Crystal	Space group	System	Theory	Remark	Result	measured
RbAgO	No. 139	fixed CsAgO cell	r²SCAN	doubtful	hole conductivity effective mass (directional harmonic mean) 4.590 m0	-
SnC	No. 186	-	revTPSS	-	volume 16.2 A^3/atom	-
Fe	No. 225	-	r²SCAN	doubtful	volume 10.1 A^3/atom	Fe (Im-3m): volume = 11.78 Å³/atom (298 K, diffraction)
Bi2PbSnO6	No. 148	-	PBEsol	doubtful	hole conductivity effective mass (directional harmonic mean) 1.143 m0	-